Simulation summary

[HSE06] orthorhombic CsRbAg₄I₆ (space group Amm2, No. 38): calculated band gap = 3.3 eV
[HSE06] ZrSnS4 (space group P2/m), sheet, 2 layers: ionization energy = 7.2 eV
[LDA] CrSi2 (space group P6422), (0001) surface, 12.6 Å film (remark: doubtful: it includes the strain energy of another functional's geometry): surface formation energy = 2.2 J/m^2
[r2SCAN+D3(BJ)] HfSSe (space group C2/m), sheet, 1 layer: cleaving energy = 0.3 J/m^2
[PBE+D3] trigonal CaGaGeH (112̄0) surface (space group P3m1, No. 156), 10.4 Å thin film (remark: doubtful: it includes the strain energy of another functional's geometry): surface formation energy = 1.0 J/m^2
[LDA] monoclinic MoReS₄ (space group C2/m, No. 12) (remark: doubtful: it includes the strain energy of another functional's geometry): ΔEf = -0.8 eV per atom
[PBEsol] Li2GeSe2S (space group Cc) (remark: doubtful: it includes the strain energy of another functional's geometry): mixing energy relative to Li₂GeS₃ and Li₂GeSe₃ in the Cc structure = 17.94 meV per atom
[PBEsol] fcc cobalt: length of lattice vector a = 3.470 Å, ρ = 9.371 g/cm3, average distance from each atom to its closest neighbor = 2.453 Å, minimum distance between any two atoms = 2.453 Å [lab value: a = 3.552 Å (β, fcc, 298 K), density = 8.7 g/cm³ (α, fcc, high-temperature phase)]
[PBEsol] trigonal Ta₂Nb₂CN₃ (space group P3m1, No. 156), neutral missing N atom (site 1 of 3), calculated in a cell of 32 atoms: electronic density of states near the Fermi level (within about 0.4 eV) = 0.364 states/eV per atom
[PBE+D3(BJ)] rhombohedral Sb₂SeTe₂ (space group R3̄m, No. 166), ultrathin sheet, 1L: ΔEf = -0.1 eV per atom
[PBEsol] monoclinic SnGe₃Si₂N₈ (space group Pm, No. 6), substitutional In on the Si site (site 1 of 2), sublattice concentration 1/4: length of lattice vector a = 8.031 Å, lattice parameter b = 3.125 Å, lattice parameter c = 8.245 Å, avg. dopant–NN distance (4 neighbors) = 2.071 Å, ΔV_atom/V_atom = 5.066 %
[r2SCAN] orthorhombic PtSn₄ (001) surface (space group Ccce, No. 68), 6.4 Å thin film: work function φ = 4.2 eV [lab value: PtSn4 (orthorhombic PtSn4, Ccce): work function = 4.7 eV (film, (010) face, photoemission secondary electron cut-off)]
[r2SCAN] rhombohedral CdZnS₂ (112̄0) surface (space group R3m, No. 160), 7.9 Å thin film: surface formation energy = 0.4 J/m^2
[PBEsol] CuGaSeTe (space group Cc), (010) surface, 12.3 Å film: ionization energy = 4.9 eV
[RPBE] zinc telluride: harmonic average of the effective mass of holes over crystal directions = 0.185 m₀ [lab value: hole mass = 0.65 m_e (zincblende)]
[LDA] cubic LiYCu₄ (space group F4̄3m, No. 216), neutral missing Y atom, 24-atom cell, chemical potentials of the pure elements (remark: doubtful: it includes the strain energy of another functional's geometry): formation enthalpy = 3.6 eV
[AM05] rhombohedral Y₂PdNiBi₂ (space group R3m, No. 160), substitutional Au on the Ni site, sublattice concentration 1/4: calculated energy gap between occupied and unoccupied states = 0.000 eV
[PET-OMAD-S (machine-learned potential)] tetragonal Sb₂Ga₂YN₅ (space group I4̄m2, No. 119): average volume per atom = 15 Å³ per atom
[PBEsol] orthorhombic GeSiO₄ (space group Pmmm, No. 47): length of lattice vector a = 2.785 Å, lattice parameter b = 6.097 Å, lattice parameter c = 6.111 Å
[PBEsol] monoclinic Al₂GeSiO₇ (space group Cm, No. 8): average volume per atom = 11 Å³ per atom
[PBE] trigonal HgZnTeSe (space group P3m1, No. 156) (remark: doubtful): arithmetic mean of the Voigt and Reuss shear moduli = 14.39 GPa, aggregate Young's modulus Y (VRH) = 38.59 GPa, elastic stiffness coefficient c11 = 55.49 GPa, elastic stiffness coefficient c12 = 33.37 GPa, elastic stiffness coefficient c13 = 26.81 GPa, elastic stiffness coefficient c33 = 82.28 GPa
[PET-OMat-S (machine-learned potential)] hexagonal titanium monoxide (101̄0) surface (space group P6̄2m, No. 189), 7.1 Å thin film: surface formation energy = 1.5 J/m^2
[PBE] In2AlAsSb2 (space group P3m1), (11-20) surface, 6.7 Å film: surface formation energy = 0.4 J/m^2
[LAK] orthorhombic RuNiSi₂ (010) surface (space group Pmn2₁, No. 31), 5.5 Å thin film: work function φ = 4.8 eV